Computed values

formula, space group, system, expt., method, theoretical E_gap [eV]
Y3CoTe, "P21/m, #11", "[010], [100] shear strain component = +4.5%", -, vdW-DF-C09, 0.00
Sc2In2As3F3, "C2, #5", -, -, HSE06 hybrid DFT, 0.87
yttrium disilicide, "P6/mmm, #191", uniaxial strain ε = -2% along [0001], "unstrained YSi2 (phase not stated): band gap 0 eV (metallic, no gap)", mBEEF, 0.00
FeSi-type ruthenium monosilicide, "P213, #198", -, band gap 0.31 eV (activated resistivity), rVV10, 0.22